Within HSE06, hexagonal Zn3Cu2Sc3 (P-62m, hexagonal) is found to have a DOS near EF (about ±0.4 eV) of 0.607 states/eV per atom.

Within optPBE-vdW, neutral antisite Fe on the Si sublattice (FeSi) in trigonal FeZr6Si2 (P31m, trigonal) (27-atom simulation cell, with respect to the elemental phases) (remark: doubtful: it includes the strain energy of another functional's geometry) is found to have a defect formation enthalpy ΔHf of 2.06 eV.

Neutral antisite Al on the Pt sublattice (AlPt) in orthorhombic Al2PtRh (Cmmm, orthorhombic) (32-atom simulation cell, with respect to the elemental phases) was studied in WC (remark: doubtful: it includes the strain energy of another functional's geometry), where its defect formation enthalpy ΔHf equals 2.13 eV.

Within HSE06, the (100) surface of Ta2InSe2S2 (Imm2) (6.8 Å film) is found to have a conduction band minimum below the vacuum level of 4.40 eV.

a rhombohedral Zn2Zr3Sc2(11-20) slab (R3m, rhombohedral) (film thickness 7.2 Å) was studied in r2SCAN, where its specific surface energy equals 1.57 J/m2.

The (11-20) surface of InGaNAs (R3m) (5.6 Å film) was studied in PBEsol, where its theoretical band gap equals 0.27 eV.

Within HSE06, a neutral native Hg interstitial (Hg_i) in trigonal HgAcO6I (P312, trigonal) (27-atom simulation cell, with respect to the elemental phases) (remark: doubtful: it includes the strain energy of another functional's geometry) is found to have a defect formation enthalpy ΔHf of 2.68 eV.

Within HSE12, a tetragonal CdAg2SiS4(100) slab (I-42m, tetragonal) (film thickness 5.5 Å) is found to have a conduction band minimum below the vacuum level of 3.03 eV.

Within TM, Pt substituting for Pd (PtPd) in tetragonal PdRu3Sc4 (P4/mmm, tetragonal) (sublattice concentration 1/4) (remark: doubtful: it includes the strain energy of another functional's geometry) is found to have a substitutional energy of -0.67 eV.

Within HISS, a neutral missing O atom (VO) (site 4 of 4) in tetragonal NbTiK2O6 (P4mm, tetragonal) (30-atom simulation cell) is found to have a M_tot per cell of 1 μ_B and a maximum atom-resolved spin moment of 0.504 μ_B.

A neutral missing Ta atom (VTa) (next to 8 Mo and 6 Ta) in tetragonal Mo5Ta3 (I4mm, tetragonal) (32-atom simulation cell) was studied in r2SCAN (remark: doubtful: the result may have an error that comes from the set-up or the analysis), where its avg. 1NN radial relaxation around the defect (+ outward, − inward) equals -0.025 Å.

a monoclinic Ti2CoS4(001) slab (C2/m, monoclinic) (film thickness 5.1 Å) was studied in SevenNet-l3i5 (machine-learned potential), where its specific surface energy equals 1.16 J/m2.

The (10-10) surface of Mg3Sc3CuGe2 (P-62m) (18.1 Å film) was studied in r2SCAN, where its WF equals 3.27 eV.

A neutral missing Ru atom (VRu) in rhombohedral Ga2InRuSc4 (R-3m, rhombohedral) (32-atom simulation cell, with respect to the elemental phases) was studied in PET-MAD-S 1.6 (machine-learned potential), where its defect formation enthalpy ΔHf equals 1.57 eV.

rhombohedral Al4Ir2Mn (R-3m, rhombohedral) was studied in PBEsol, where its elastic modulus C13 equals 91.57 GPa, its elastic modulus C33 equals 289.7 GPa, its elastic modulus C44 equals 68.73 GPa, its maximum atom-resolved spin moment equals 3.078 μ_B, its Poisson's ratio νH in the Hill approximation equals 0.295 and its polycrystalline longitudinal sound velocity equals 5.612 km s⁻¹.

Within HSE06, zinc-blende GaN is found to have a mean atomic volume of 11.4 Å³ per atom. When GaN (P63mc) is measured, the volume is 11.52 Å³/atom (diffraction).